PET-OMAD-S (machine-learned potential) gives Sc3As2S (space group P-3m1) (+3.6% biaxial strain in the (0001) plane) a lowest optical phonon at the zone centre (negative if imaginary) of 113.5 cm⁻¹.

SevenNet-l3i5 (machine-learned potential) gives InTi5 (space group P-62m) (+0.5% biaxial strain in the (0001) plane) a lowest optical phonon at the zone centre (negative if imaginary) of 62.11 cm⁻¹.

r2SCAN+D3(BJ)-ATM gives rock-salt SrO (space group Fm-3m) (-0.8% biaxial strain in the (001) plane) a lowest optical phonon at the zone centre (negative if imaginary) of 205.8 cm⁻¹, a mean electronic relative permittivity of 3.527, a long-wavelength refractive index (mean over directions) of 1.878 and a birefringence (extraordinary less ordinary index) of -0.002. Experimentally, unstrained SrO (Fm-3m) has a refractive index of 1.8695 (at 600 nm). Experimentally, unstrained SrO (rock-salt, Fm-3m) has an electronic permittivity of 3.45.

DFT (r2SCAN) predicts that Pt2NaSe3 (space group R-3m) has a lowest optical phonon at the zone centre (negative if imaginary) of 61.94 cm⁻¹.

SevenNet-l3i5 (machine-learned potential) gives LaRbK2I6 (space group R3) a lowest optical phonon at the zone centre (negative if imaginary) of 20.63 cm⁻¹.

DFT (r2SCAN) gives YCuOS (space group P4/nmm) a lowest optical phonon at the zone centre (negative if imaginary) of 37.41 cm⁻¹.

HSEsol+SOC gives TiKO3 (space group C2/m) a lowest optical phonon at the zone centre (negative if imaginary) of 99.44 cm⁻¹.

hybrid DFT (HSE06) gives Bi4Sr3BaCs4 (space group I-42m) (+1.6% biaxial strain in the (001) plane) a lowest optical phonon at the zone centre (negative if imaginary) of 21.89 cm⁻¹.

DFT (PBEsol) predicts that CaWO4 (space group I41/a) (-0.75% biaxial strain in the (001) plane) has a lowest optical phonon at the zone centre (negative if imaginary) of 73.21 cm⁻¹, a mean electronic relative permittivity of 3.953, a long-wavelength refractive index (mean over directions) of 1.988 and a birefringence (extraordinary less ordinary index) of 0.024. In experiments on unstrained CaWO4 (scheelite, I41/a), the electronic permittivity is 3.65 (in the basal plane) and the size of the birefringence is 0.017 (single crystal, natural gem mineral). In experiments on unstrained CaWO4 (tetragonal, I41/a), the refractive index is 1.92 (anisotropic).

DFT (r2SCAN) predicts that rock-salt CaO (space group Fm-3m) (+1.6% uniaxial strain along [110]) has a lowest optical phonon at the zone centre (negative if imaginary) of 267.9 cm⁻¹, a mean electronic relative permittivity of 3.519 and a long-wavelength refractive index (mean over directions) of 1.876. Experiment gives unstrained CaO (cubic, Fm-3m) a refractive index of 1.8396 (single crystal, at 589 nm, 298 K). Experiment gives unstrained CaO (rocksalt, Fm-3m) an electronic permittivity of 3.33.

DFT (r2SCAN) gives TiLa2MgO6 (space group R-3) a lowest optical phonon at the zone centre (negative if imaginary) of -28.28 cm⁻¹.

SevenNet-0 (machine-learned potential) predicts that HfYB4 (space group Immm) has a lowest optical phonon at the zone centre (negative if imaginary) of 149.6 cm⁻¹.

DFT (PBEsol) predicts that Au4Nb (space group I4/m) (-1.6% uniaxial strain along [001]) has a lowest optical phonon at the zone centre (negative if imaginary) of 81.14 cm⁻¹.

DFT (r2SCAN) gives Cd2Mg2S3Se (space group Pmm2) a lowest optical phonon at the zone centre (negative if imaginary) of 46.35 cm⁻¹, a mean electronic relative permittivity of 4.692 and a long-wavelength refractive index (mean over directions) of 2.166.

DFT (PBEsol) predicts that AlAuS2 (space group I-42d) has a lowest optical phonon at the zone centre (negative if imaginary) of -29.50 cm⁻¹.

DFT (PBEsol) gives Mo2LaSi2C (space group P4/mmm) (+2.4% uniaxial strain along [110], other dimensions held) a lowest optical phonon at the zone centre (negative if imaginary) of 115.3 cm⁻¹.